Within MACE-MPA-0 (machine-learned potential), ordered Ga2Sb0.5P0.5Bi [I-4] is found to have an elastic constant C44 of 32.41 GPa, a Poisson's ratio (Hill average) of 0.301, a longitudinal speed of sound in a polycrystal of 3.630 km/s, a transverse speed of sound in a polycrystal of 1.937 km/s and an elastic Debye temperature of 211.0 K.

Within EAM (force field), Co4Ti3Ni [Im-3m] is found to have a bulk modulus of 135 GPa.

Within PET-OMat-S (machine-learned potential), Bi2O2Se (bismuth oxyselenide) [I4/mmm] (-1% strain applied along the [100] axis) is found to have a mean lattice thermal conductivity at 300 K of 1.752 W/(m K), a lattice thermal conductivity across the c axis at 300 K of 2.164 W/(m K), a lattice thermal conductivity along the c axis at 300 K of 0.928 W/(m K) and a mean lattice thermal conductivity at 300 K with a single isotope of each element of 1.758 W/(m K). In the lab, unstrained Bi2O2Se (I4/mmm) shows a thermal conductivity of 1 W/(m K) (polycrystal, 295 K, measured total). In the lab, unstrained Bi2O2Se (I4/mmm) shows a thermal conductivity of 1.74 W/(m K) (single crystal, in the basal plane, 300 K, frequency-domain thermoreflectance) and a thermal conductivity of 0.92 W/(m K) (single crystal, along c, 300 K, frequency-domain thermoreflectance).

Within PBEsol+SOC, WMnO4 [Cmmm] is found to have a net magnetic moment of 0.0 μB per atom.

NbMoVCrC2 [P4mm] was studied in AM05, where its density of states within about 0.4 eV of the Fermi level equals 0.610 states/eV per atom.

Within PET-OMat-S (machine-learned potential), Ca2Rh3Pd [R-3m] is found to have a shear modulus (Hill average) of 54.38 GPa, a Young's modulus (Hill average) of 141.2 GPa, an elastic constant C11 of 192.7 GPa, an elastic constant C12 of 87.56 GPa, an elastic constant C13 of 71.60 GPa and an elastic constant C33 of 200.8 GPa.

Within r2SCAN+D3(BJ), C3BrN [P21/m] (remark: doubtful: it relaxed to a cell whose proportions differ from the given one's by over 8%) is found to have a lowest optical phonon at the zone centre (negative if imaginary) of 39.37 cm⁻¹.

Within HSE06, Na3IF2 [P-3m1] is found to have a density of 3.418 g/cm³, a mean distance to the nearest neighbour of 2.594 Å, a lattice constant a of 3.804 Å, a lattice constant c of 9.065 Å and a mean distance from the I site to its 6 nearest neighbours of 3.063 Å.

Zr2TiSn [P4/mmm] was studied in HSE12s, where its density of states within about 0.2 eV of the Fermi level equals 0.792 states/eV per atom and its mean Fermi velocity equals 3.021 10⁵ m/s.

Within HSEsol, AgCu5 [Pmmm] is found to have a calculated band gap of 0.0 eV.

ordered Cs1.5Rb0.5Se [P-4m2] was studied in optPBE-vdW, where its mean electron effective mass equals 0.32 electron masses.

Within PBEsol, BaInGa3 [I-4m2] (+3% equibiaxial strain in (001)) (remark: without LO-TO splitting) is found to have a highest zone-center phonon frequency of 199 cm⁻¹.